Simulation summary

According to PBE, Cs2AgTaS4 in Fddd has a hole mass (harmonic mean over directions) of 1.804 m_e.
According to PBEsol, GaAlN2 in P3m1 (+1.6% biaxial strain in the (0001) plane) (remark: doubtful: two programs disagree under PBEsol) has a hole mass (harmonic mean over directions) of 0.768 m_e.
According to PBEsol, Ca2ZrTiO6 in Pmm2 (remark: doubtful) has a hole mass (harmonic mean over directions) of 1.633 m_e.
At the r²SCAN+rVV10 level, β-bismuth monoiodide shows a hole mass (harmonic mean over directions) of 0.350 m_e.
At the PBE level, La4Y2O9 in R3 shows a hole mass (harmonic mean over directions) of 2.478 m_e.
According to r²SCAN+D3(BJ), GeSi4C5 in I-4m2 (remark: doubtful) has a hole mass (harmonic mean over directions) of 0.456 m_e.
At the LDA level, zirconium titanate in P4/mmm (remark: doubtful) shows a hole mass (harmonic mean over directions) of 0.601 m_e.
At the mBJ level, Sr2CdP2 in Ibam (at the lattice parameters of Sr2ZnP2) shows a hole mass (harmonic mean over directions) of 0.472 m_e.
At the PBE level, TiWO5 in Pmn21 (+1.5% biaxial strain in the (100) plane) shows a hole mass (harmonic mean over directions) of 2.546 m_e, an energy relative to the unstrained cell of 3.584 meV/atom and a mean in-plane stress, positive in tension of 2.976 GPa.
Experimentally, GeS (Pnma) has a hole mass of 2.44 m_e (orthorhombic layered, along c, 77 K, ARPES). According to LDA, alpha-germanium monosulfide has a hole mass (harmonic mean over directions) of 0.335 m_e.
According to PBE, Hf3Si3N8 in Pm (remark: doubtful) has a hole mass (harmonic mean over directions) of 1.537 m_e.
According to PBEsol, Sc2YInO6 in R3 (remark: doubtful) has a hole mass (harmonic mean over directions) of 2.895 m_e.